YAuTe2 [P-421m, No. 113], (102) slab
functional: r2SCAN meta-GGA
surface formation energy: 0.37 J/m²

NaAuIn2 [Cmcm, No. 63]
functional: r2SCAN meta-GGA
density ρ: 8.07 g/cm³
energy relative to competing phases: -45 meV atom⁻¹
atomisation energy per atom: 2.71 eV per atom
N(EF): 0.31 per eV per atom

HfSeS [P3m1, No. 156], (0001) slab
functional: r2SCAN+rVV10
surface formation energy: 0.16 J/m²

MnInAlSe4 [I-4, No. 82]
functional: r2SCAN meta-GGA
B0: 34 GPa

Cu23In6 [Fm-3m, No. 225]
functional: r2SCAN meta-GGA
formation energy per atom: 0.01 eV per atom

CdZn3S4 [I-42m]
functional: HSE06 hybrid DFT
calculated band gap Eg: 2.89 eV
measured: Cd0.25Zn0.75S (alloy, P63mc): band gap = 3.2 eV (film, optical absorption)

Ba2InO3Br [P4/nmm, No. 129], (001) slab
functional: r2SCAN meta-GGA
ionization energy: 6.39 eV

Ba2SrWO6 [C2/m, No. 12]
functional: HSE06 hybrid DFT
calculated band gap Eg: 4.35 eV

ordered Hg0.25Zn0.75Te [P-43m, No. 215]
functional: r2SCAN+rVV10
density ρ: 6.35 g/cm³
energy relative to competing phases: 10 meV atom⁻¹
atomisation energy per atom: 2.41 eV per atom

Ba7MgNb16O48 [Fmm2, No. 42]
functional: r2SCANh
formation energy per atom: -3.07 eV per atom

gadolinium aluminum garnet (Gd3Al5O12), fluorine interstitial (F_i)
functional: r2SCAN meta-GGA
relaxation volume of one F interstitial: 8.3 Å^3
change in total magnetization of the cell upon insertion of one F atom: 1 Bohr magnetons

NaGdTiO4 [Pbcm]
functional: r2SCAN+U
highest magnetic moment on any atom: 6.83 Bohr magnetons
net magnetization: 0.00 T
energy gain of the FM state over the most stable alternative spin configuration: -3 meV per magnetic atom

LiErO2 [P21/c, No. 14]
functional: HSE06 hybrid DFT
remark: 4f levels left out
calculated minimum direct band gap: 5.81 eV
calculated energy gap including spin-orbit interaction: 5.78 eV

rock-salt MgS [Fm-3m], As on S's site
functional: r2SCAN, against HSE06's band edges
donor level below the CBM: 2.84 eV
EA − EV: 1.47 eV
depth of the defect's deepest level from the nearer band edge: 1.47 eV

Mg3ZnN [Pm-3m]
functional: r2SCAN meta-GGA
B0: 79 GPa

Ag2CdSiTe3Se [Cm, No. 8]
functional: r2SCAN meta-GGA
elastic shear modulus: 15 GPa
Young's modulus E: 39 GPa

Sc3AsTe3 [Pm-3m, No. 221]
functional: r2SCAN+rVV10
B0: 68 GPa

Ni3Sb [Pmmn, No. 59]
functional: r2SCAN meta-GGA
formation energy per atom: -0.09 eV per atom
measured: formation enthalpy = -75.3 kJ/mol (δ)

Be8GaSn7As16 [I-4, No. 82]
functional: r2SCANh
density ρ: 5.18 g/cm³
energy relative to competing phases: 16 meV atom⁻¹

Ti8BN7 [Fm-3m, No. 225]
functional: r2SCAN meta-GGA
density ρ: 5.27 g/cm³
atomisation energy per atom: 6.61 eV per atom
N(EF): 0.334 per eV per atom

CaNi3ZnAl [P-62m, No. 189], temperature: 800
functional: PET-MAD, by classical dynamics
average linear CTE (300–800 K, MD with a universal MLIP): 15.1 10⁻⁶/K

Pb2CdBr6 [P-31m, No. 162]
functional: r2SCAN+rVV10
magnetic moment per atom: 0.00 μ_B/atom

CdPo [F-43m, No. 216]
functional: r2SCAN+rVV10
B0: 37 GPa

RbPd3O6 [C2/m, No. 12]
functional: r2SCAN meta-GGA
magnetic moment per atom: 0.00 μ_B/atom